Computed values

r2SCAN gives ZrTiN2 in R-3m (-2.4% biaxial strain in the (0001) plane) a D(E) averaged from about 0.2 eV below to about 0.2 eV above E_F of 0.370 states/eV per atom.
PBE predicts that NbSc₂BaO₆ in R32, rhombohedral has a theoretical density of 5.037 g/cm^3, an average nearest-neighbour interatomic distance of 2.030 angstrom, an a-axis length of 5.757 angstrom, a c-axis lattice parameter of 14.34 angstrom and an average of the 3 shortest interatomic distances from the Ba site of 2.523 angstrom.
revPBE predicts that Cu₂GePAs in P4mm, tetragonal has a D(E) averaged from about 0.2 eV below to about 0.2 eV above E_F of 0.336 states/eV per atom.
GFN1-xTB (tight binding) gives B20 CoSi in P213 (remark: without LO-TO splitting) a highest Γ-point phonon frequency of 411 1/cm. Experimentally, CoSi (P213) has a highest zone-centre phonon of 423.4 cm⁻¹ (B20 cubic, single crystal, 40 K, inelastic neutron scattering).
MACE-MPA-0 (machine-learned potential) gives ZnAlInO₄ in R3m, rhombohedral a cell volume per atom of 12 Å3/atom.
PBE gives K₂Ca₂AsBi in P4mm, tetragonal (same cell size and shape as K₂Ca₂AsSb) a G_H of 10.06 GPa, a Young's modulus (Voigt–Reuss–Hill average) of 26.01 GPa, a C11 of 41.26 GPa, a C12 of 5.00 GPa and a C13 of 15.34 GPa.
PET-OMat-S+D3(BJ) (machine-learned potential) gives ZnCd3O4 in P-43m (-0.5% biaxial strain in the (001) plane) an energy relative to the unstrained structure of 0.148 meV atom⁻¹ and an avg. in-plane stress (+ = tension) of -0.313 GPa.
PBE predicts that MoWO₆ in P4mm, tetragonal has a min. optical phonon freq. at Γ (imag. as negative) of -209.9 1/cm.
PET-OMAD-S (machine-learned potential) predicts that Ga2Al2N3As in Cm (+0.75% uniaxial strain along [001]) has a cell volume per atom of 13 Å3/atom.
WC predicts that VTaN₂ in P4/mmm, tetragonal (same cell size and shape as TaNbN₂) has a mean carrier speed at the Fermi energy of 4.578 10⁵ m/s.
PBE gives MgHgZn3S5 in R3m an a-axis length of 3.952 angstrom, a c-axis lattice parameter of 48.83 angstrom, a theoretical density of 4.385 g/cm^3 and an average nearest-neighbour interatomic distance of 2.389 angstrom.
PBEsol gives BaFe2HfO6 in R3 an a-axis length of 5.416 angstrom, a c-axis lattice parameter of 14.26 angstrom, a theoretical density of 7.199 g/cm^3 and an average nearest-neighbour interatomic distance of 2.021 angstrom.
vdW-DF-C09 predicts that GeSiO₄ in C2, monoclinic (C2-type order, 75% pairs of dissimilar atoms) has a computed VBM–CBM gap of 4.1 eV.
PET-MAD-S 1.6 (machine-learned potential) predicts that Al₄P₃N in P-43m, cubic has a cell volume per atom of 17 Å3/atom.
PBE gives BiRbO₂ in C2/c, monoclinic a min. optical phonon freq. at Γ (imag. as negative) of 54.33 1/cm.
PBEsol gives Ti₂LaKO₆ in I-42m, tetragonal an E_form of -3.1 eV per atom.
PET-OMAD-S (machine-learned potential) gives Rb4TiSe4 in P-43m a cell volume per atom of 35 Å3/atom.
GLLB-SC predicts that CaC2-type barium peroxide (biaxially strained by -2% in the (110) plane) has a computed VBM–CBM gap of 5.5 eV.
PBEsol predicts that manganese(II) selenide in P6₃/mmc, hexagonal (+3.6% (11-20) biaxial strain, out-of-plane dimension fixed) (remark: not the ground state) has a D(E) averaged from about 0.2 eV below to about 0.2 eV above E_F of 0.637 states/eV per atom, a mean carrier speed at the Fermi energy of 4.033 10⁵ m/s, a spin polarisation near the Fermi level of 4.98 %, a maximum local spin moment of 3.866 μ_B, an energy relative to the unstrained structure of 12.83 meV atom⁻¹ and an avg. in-plane stress (+ = tension) of 3.617 GPa.
r2SCAN predicts that Ti₂HfBa₃O₉ in Amm2, orthorhombic has an a-axis length of 12.04 angstrom, a lattice constant b of 5.801 angstrom, a c-axis lattice parameter of 5.830 angstrom, a theoretical density of 6.768 g/cm^3 and an average nearest-neighbour interatomic distance of 2.108 angstrom.
PBE gives ZrAl₄C₄ in P-3m1, trigonal (pressure: 16 GPa) a cell volume per atom of 11 Å3/atom.
PET-OMAD-S (machine-learned potential) gives Al₂Ga₂P₃As in Pm, monoclinic (biaxially strained by +3.6% in the (100) plane) an energy relative to the unstrained structure of 26.94 meV atom⁻¹ and an avg. in-plane stress (+ = tension) of 5.436 GPa.
r2SCAN predicts that Zn₂CdMg₃Te₆ in P3m1, trigonal has an electron effective mass m* of 0.14 m_0.
HSE06+D3(BJ)-ATM gives GaSc₄N₅ in I4/mmm, tetragonal a computed minimum direct band gap of 1.209 eV.
SevenNet-0+D3(BJ) (machine-learned potential) predicts that In₂PAs in Pmn2₁, orthorhombic (+1% [100] uniaxial strain) has an energy relative to the unstrained structure of 0.522 meV atom⁻¹ and a longitudinal stress in uniaxial tension (+) or compression (−) of 0.644 GPa.
SevenNet-l3i5 (machine-learned potential) predicts that NbTa₂K₃O₉ in P-3m1, trigonal (remark: without LO-TO splitting) has a highest Γ-point phonon frequency of 847 1/cm.
PET-OMat-S (machine-learned potential) predicts that ZrTa₄N₅ in P-6m2, hexagonal has a bulk modulus K of 308 GPa.
PBEsol gives FeNi in R-3m, rhombohedral a cell volume per atom of 11 Å3/atom. In experiments on FeNi (P4/mmm), the volume is 11.49 Å³/atom (diffraction).
MACE-MPA-0 (machine-learned potential) gives Sn2AlTaO6 in P4/mmm a cell volume per atom of 12 Å3/atom.
PBEsol gives Ni7Si4 in P-6m2 (+3% biaxial strain in the (0001) plane) a (0001) out-of-plane strain of -1.550 %.
PBEsol gives YInF6 in P4/mmm (-1.5% biaxial strain in the (110) plane) a cell volume per atom of 19 Å3/atom.
SevenNet-l3i5 (machine-learned potential) predicts that ReTiSi in P-62m, hexagonal (+2% [0001] uniaxial strain) has a min. optical phonon freq. at Γ (imag. as negative) of 82.74 1/cm.